SrMg2Hg6 (space group No. 71)
functional: r²SCAN
DOS within ~0.2 eV of E_F: 0.336 states/eV per atom

Zn2Si (space group No. 225)
functional: DFT-LDA
DOS within ~0.2 eV of E_F: 0.227 states/eV per atom
mean carrier speed at the Fermi energy: 10.33 10⁵ m/s

GeMoSe3Te (space group No. 6)
functional: r²SCAN
theoretical bandgap energy: 0.00 eV

MgNi2O4 (space group No. 63)
functional: r²SCAN
D_calc: 5.545 g cm⁻³
mean NN distance: 1.917 Å
a-axis lattice constant: 2.851 Å
b: 9.319 Å
cell parameter along the c axis: 9.275 Å
⟨d⟩ from the Ni site to its 6 NNs: 1.954 Å

Mg2Ge5ZnO8 (space group P4mm), at 1.5 GPa
functional: r2SCAN+rVV10
a-axis lattice constant: 3.715 Å
cell parameter along the c axis: 15.18 Å
D_calc: 4.795 g cm⁻³
mean NN distance: 2.017 Å
minimum first-shell coordination distance d_min of O: 1.895 Å
longest O bond length in the first coordination shell: 2.117 Å

Cu2ScAlSe4 (space group No. 39)
functional: PET-OMAD-S (machine-learned potential)
bulk modulus K: 64 GPa

NiAs-type CrTe (space group No. 194)
functional: r²SCAN
enthalpy of formation: -0.39 eV atom⁻¹

Hf3ZrS8 (space group No. 166), +3.6% uniaxial deformation along [1-100], cell otherwise fixed
functional: rev-vdW-DF2
theoretical bandgap energy: 0.87 eV

BaPbAl4O8 (space group Pm)
functional: LAK
theoretical minimum direct band gap: 4.825 eV

RbMnC3N3 (space group No. 225)
functional: SevenNet-0 (machine-learned potential)
volume per atom: 16.0 A^3/atom
experiment: RbMnC3N3 (P21/c): volume 17.48 Å³/atom (293 K, diffraction)

Ca2VO4 (space group No. 55), without spin polarization
functional: LDA+U
remark: doubtful: it includes the strain energy of another functional's geometry
energy difference E − E_FM (reference initialized as FM): 614.2 meV per V atom

CsVCl6 (space group No. 216)
functional: HSE
enthalpy of formation: -1.36 eV atom⁻¹

Pb2HgS3 (space group No. 71)
functional: r²SCAN
D_calc: 7.925 g cm⁻³
mean NN distance: 2.818 Å
a-axis lattice constant: 4.086 Å
b: 5.960 Å
cell parameter along the c axis: 12.24 Å
⟨d⟩ from the S site to its 6 NNs: 2.920 Å

rutile WO2 (space group No. 136)
functional: HSE12s
DOS within ~0.2 eV of E_F: 0.154 states/eV per atom

InAl4P4Sb (space group No. 44)
functional: SOGGA11
enthalpy of formation: -0.53 eV atom⁻¹

Hg4STe3 (space group No. 215), +1.5% biaxial strain parallel to (001)
functional: GGA-PBEsol
elastic strain energy: 1.471 meV/atom
average of the two in-plane principal stresses (tension taken as positive): 0.536 GPa